First-principles data

- AgHS [C2/m, No. 12], neutral H interstitial, 24-site supercell: hybrid DFT (HSE06) theoretical widest gap near the Fermi level 1.106 eV, theoretical gap between filled and empty levels 0.000 eV
- Rb2NaAsF6 [Fm-3m], Cd substituting for Na, 1 in 4: SCAN+rVV10 theoretical widest gap near the Fermi level 2.891 eV, theoretical gap between filled and empty levels 0.000 eV
- Mn2Cl2BrI [Cm, No. 8], neutral missing I atom, 24-site supercell: hybrid DFT (HSE06) (remark: doubtful: the cell, or its vacuum, may be too small for this result) theoretical widest gap near the Fermi level 1.964 eV, theoretical gap between filled and empty levels 1.293 eV
- TaNbO5 [P2/m, No. 10]: DFT (PBEsol) theoretical widest gap near the Fermi level 1.831 eV, theoretical gap between filled and empty levels 1.831 eV
- In3Ga5Se8 [P3m1], neutral Se vacancy (site 8 of 8), 64-atom cell: rVV10 theoretical widest gap near the Fermi level 0.219 eV, theoretical gap between filled and empty levels 0.219 eV
- CdSiP2 chalcopyrite: HLE17 theoretical widest gap near the Fermi level 2.315 eV, theoretical gap between filled and empty levels 2.315 eV; vs expt.: band gap 2.2 eV (chalcopyrite, 298 K)
- Ag3InAl2Se6 [I-4, No. 82], Zn dopant on an Al site (site 3 of 3), 1/4 substitution: DFT (LDA) theoretical widest gap near the Fermi level 0.453 eV, theoretical gap between filled and empty levels 0.000 eV
- β-GaS [P63/mmc], Si substituting for S, 1 in 16: TM theoretical widest gap near the Fermi level 0.420 eV, theoretical gap between filled and empty levels 0.294 eV; vs expt.: undoped GaS (beta polytype, hexagonal, P63/mmc): band gap 2.53 eV (300 K, photomodulated reflectance)
- Sr2CuF6 [Cmce], Au substituting for Cu, 1 in 4: DD-RSH-CAM (remark: doubtful) theoretical widest gap near the Fermi level 7.469 eV
- stibnite Sb2S3: HSE06+D3(BJ) theoretical widest gap near the Fermi level 1.812 eV, theoretical gap between filled and empty levels 1.812 eV; vs expt.: band gap 1.7 eV (antimonite)
- SrZrTeO6 [P312, No. 149], neutral missing O atom, 27-site supercell: TASK theoretical widest gap near the Fermi level 3.263 eV, theoretical gap between filled and empty levels 3.263 eV
- Pb5SSe2Te2 [C2/m, No. 12], neutral Cu interstitial, 30-site supercell: rev-vdW-DF2 theoretical widest gap near the Fermi level 0.534 eV, theoretical gap between filled and empty levels 0.000 eV
- Hf2ZrS4Se2 [P3m1, No. 156], Te dopant on a Se site (next to 3 Hf), 1/8 substitution: HSE06+D3(BJ) theoretical widest gap near the Fermi level 0.689 eV, theoretical gap between filled and empty levels 0.689 eV
- Bi2TiO5 [Cmc21, No. 36]: hybrid DFT (HSE06) theoretical widest gap near the Fermi level 3.870 eV, theoretical gap between filled and empty levels 3.870 eV
- O1-NiO2, Br dopant on an O site, 16.7% Br doping: PBEsol0 (remark: doubtful) theoretical widest gap near the Fermi level 0.744 eV
- BiGaO2S [P4mm, No. 99]: DD-PBE0 theoretical widest gap near the Fermi level 2.320 eV, theoretical gap between filled and empty levels 2.320 eV